Simulation summary

Q: What does revPBE+D3(BJ) give for Te substituting for Br in BiBr3 in P-31m (16.7% Te)?
A: The net spin moment of the cell is 1 μB and the largest spin moment on one atom is 0.486 μB.

Task: estimate the DFT-PBEsol result for a B atom occupying a C lattice site (site 3 of 3) in rhombohedral Ti8C5 in R-3m, #166 (site fraction 1/10).
Answer: substitution energy 1.30 eV

Q: What does PBE0@PBE give for a (101) slab of tetragonal NaGaSe2 in I4/mcm, #140 (4.9 Å thin film)?
A: The ionization potential is 5.41 eV.

Task: estimate the DFT-r2SCAN result for the (001) surface of PdSe2 in Pa-3 (6.2 Å film).
Answer: surface energy 0.23 J/m²

Q: What does DFT-PBEsol give for monoclinic YScTaNbO8 in P2, #3 (remark: doubtful: the cell and its end members may not have kept one structure)?
A: The energy of mixing from YScTa2O8 and YScNb2O8 in the P2 structure is 1.437 meV/atom.

Task: estimate the HSE06@PBE result for a (11-20) slab of rhombohedral CaBaS2 in R-3m, #166 (8.5 Å thin film).
Answer: electron affinity 1.58 eV

Q: What does DFT-HSE06 give for cubic Pb4TeSe3 in Pm-3m, #221?
A: The computed band gap is 0.82 eV.

Q: What does DFT-HSE06 give for the (111) surface of Cu2O in Pn-3m (5.0 Å film)?
A: The computed band gap is 1.99 eV.
Experimentally, bulk Cu2O (Pn-3m) has a band gap of 2.2 eV (0 K).

Task: estimate the rev-vdW-DF2 result for a neutral S-on-Se antisite (next to 3 W) in W3MoS6Se2 in Cm (36-atom cell, from the pure elements) (remark: doubtful: it includes the strain energy of another functional's geometry).
Answer: formation energy -0.74 eV

Q: What does CHGNet 0.3.0 (machine-learned potential) give for ilmenite-type lithium metaarsenate?
A: The volume is 10.1 Å³ per atom.
Measurements on LiAsO3 (R-3) find a volume of 9.48 Å³/atom (diffraction).

Task: estimate the WC result for a (110) film of TiN (about 8 Å thick, with Ta for the outermost Ti).
Answer: density of states within about 0.2 eV of the Fermi level 0.573 states/eV per atom

Q: What does DFT-PBE give for Ru substituting for Fe in LaFe4Sb12 in Im-3 (25% Ru) (remark: doubtful)?
A: The density of states within about 0.4 eV of the Fermi level is 0.349 states/eV per atom and the spin polarisation near the Fermi level is -10.13 %.

Task: estimate the DFT-PBE result for a (001) slab of orthorhombic Mn2CoO3 in Immm, #71 (8.9 Å thin film).
Answer: work function 3.37 eV

Task: estimate the HSE06@PBE result for the (100) surface of stishovite (SiO2) in P42/mnm (8.5 Å film).
Answer: ionization potential 10.03 eV
Experiment gives SiO2 (amorphous) an ionisation energy of 9.4 eV.

Q: What does DFT-PBEsol give for a (110) slab of hieratite (KSF) (11.4 Å thin film)?
A: The ionization potential is 8.31 eV.

Q: What does DFT-PBEsol give for a (11-20) slab of rhombohedral Al4P3As in R3m, #160 (3.9 Å thin film)?
A: The ionization potential is 5.94 eV.